Formula & Space group & System & Method & Result & experiment \\
\hline
In₂Au & Fm3̄m & at 2 GPa & r²SCAN & resistivity at 300 K 6.9 μΩ cm & In2Au (Fm-3m) at ambient pressure: resistivity 8 μΩ cm (295 K, quoted from Jan et al.) \\
zinc-blende BeSe & F-43m & -0.75% biaxial strain in the (001) plane & PBEsol on HSE06 bands + spin-orbit coupling & electron mobility at 300 K (mean over directions) 619.1 cm²/(V s); electron mobility at 300 K (in the strained plane, on average) 532.4 cm²/(V s); electron mobility at 300 K (normal to the strained plane) 792.5 cm²/(V s); hole mobility at 300 K (mean over directions) 317.0 cm²/(V s); hole mobility at 300 K (in the strained plane, on average) 328.0 cm²/(V s); hole mobility at 300 K (normal to the strained plane) 295.1 cm²/(V s) & - \\